When TiOCl (titanium(III) oxychloride) (Pmmn) is calculated with MS2, the calculated bandgap energy is 0.75 eV. Experimentally, it has a band gap of 2.0 eV (orthorhombic FeOCl type, optical spectroscopy).

When CaCu5-type lanthanum pentanickel is calculated with optB86b-vdW, the V/N is 14.0 A^3/atom. In the lab, it shows a volume of 14.46 Å³/atom (diffraction).

When zinc-blende aluminium phosphide (F-43m) is calculated with MS2, the heat of formation is -0.77 eV/atom. In the lab, it shows a formation enthalpy of -164.4 kJ/mol (cubic, 298 K).

When rock-salt KCl (Fm-3m) is calculated with DFT (r2SCAN), the lattice parameter a is 6.291 Å. In the lab, KCl (Fm-3m) shows a = 6.29 Å (face-centered cubic, powder).